DFT results

formula & space group & system & theory & remark & result & experiment \\
\hline
rhombohedral MgZnPbMnO$_{6}$ & R3 & - & DFT-PBEsol & - & mean electron mass 0.88 m_e & - \\
orthorhombic Au$_{3}$AgIn$_{3}$Sb$_{2}$ & C222 & - & r²SCAN-L & - & calculated band gap 0.00 eV & - \\
Cs2PdF6 & Fm-3m & - & DFT-HSE06 & - & bulk modulus 15 GPa & - \\
trigonal TaWN$_{2}$ & P-3m1 & in the TaNbN$_{2}$ lattice & DFT (LDA) & - & density of states within about 0.4 eV of the Fermi level 0.384 states/eV per atom & - \\
trigonal SnAu$_{2}$InBi & P3m1 & - & DFT-r2SCAN & - & energy of formation -0.03 eV/atom & - \\
tetragonal SrAuBi & P4/nmm & - & DFT-HSE06 & - & calculated band gap 0.00 eV & - \\
CoMnO2F2 & Cmmm & - & r²SCAN+rVV10 & not the ground state & largest spin moment on one atom 3.479 μB & - \\
tetragonal HfZrTi$_{2}$Fe$_{2}$Ru$_{2}$ & P-4m2 & - & SevenNet-l3i5 (machine-learned potential) & - & bulk modulus 187 GPa & - \\
tetragonal Pb$_{2}$CuInO$_{3}$S & P4/nmm & - & MACE-MPA-0 (machine-learned potential) & doubtful: it relaxed to a cell whose proportions differ from the given one's by over 8%; without LO-TO splitting & top optical phonon 553 cm-1 & - \\
monoclinic Bi$_{2}$Sb$_{2}$SeTe$_{5}$ & Cm & under +3% shear between [100] and [010] & HSE06@PBE & - & calculated smallest direct gap 0.532 eV & - \\
orthorhombic K$_{3}$NaAg$_{2}$SbBi & Imm2 & - & LAK & doubtful: it includes the strain energy of another functional's geometry & energy of formation -0.41 eV/atom & - \\
orthorhombic Sc$_{2}$CoAs & Amm2 & (010)-plane biaxial strain: +1.2% & MACE-MPA-0 (machine-learned potential) & - & volume 17.7 Å³/atom & - \\
monoclinic PbBi$_{2}$Te$_{2}$Se$_{2}$ & P2/m & -1.5% [100] uniaxial strain & rev-vdW-DF2 & - & volume 31.9 Å³/atom & - \\
monoclinic Ag$_{8}$InSn$_{2}$ & C2/m & - & DFT-PBEsol & - & bulk modulus 96 GPa & - \\
orthorhombic UBi$_{2}$ & Pnma & - & v2-sregTM & - & density of states within about 0.4 eV of the Fermi level 1.088 states/eV per atom; spin polarisation near the Fermi level 64.56 %; largest spin moment on one atom 2.348 μB & UBi2 (P4/nmm): ordered moment = 2.1 μB (for U, 80 K) \\
trigonal FeC$_{6}$Ge$_{2}$N$_{6}$ & P-3 & 1 GPa & DFT-HSE06 & doubtful: the cells may differ in a second way, such as a distortion that only some of them made, so their differences needn't come from the stated change & calculated smallest direct gap 5.255 eV & - \\
Sc2Ru3Co & R-3m & +1% uniaxial strain along [0001] & DFT-HSE06 & - & density of states within about 0.2 eV of the Fermi level 0.424 states/eV per atom; spin polarisation near the Fermi level -21.77 %; largest spin moment on one atom 1.863 μB & - \\
orthorhombic CSe$_{2}$ & Pbcn & - & rev-vdW-DF2 & doubtful & hole mass (harmonic mean over directions) 0.742 m_e & - \\
Ge2As2Te5 & P-3m1 & +0.5% uniaxial strain along [0001] & DFT-HSE06 & - & calculated band gap 0.56 eV & - \\
CoPtAgCu & Pmm2 & - & DFT-r2SCAN & - & net moment 0.56 μB/atom & - \\
tetragonal SrCuSeF & P4/nmm & - & DFT-PBEsol & - & volume 17.5 Å³/atom & volume = 18.25 Å³/atom (diffraction) \\
orthorhombic BaNb$_{2}$O$_{6}$ & Pmma & ε$_{biax}$ = +2.4% in the (001) plane, all other strains zero & B3LYP & - & calculated band gap 3.44 eV & unstrained BaNb2O6 (C2221): band gap = 3.77 eV (powder, diffuse reflectance) \\
Pb2CdSnSe4 & R3m & - & PET-MAD-S 1.6 (machine-learned potential) & - & volume 27.3 Å³/atom & - \\
tetragonal RbBe$_{4}$As$_{3}$ & P4/mmm & - & DFT-PBEsol & doubtful & static permittivity 16.2 & - \\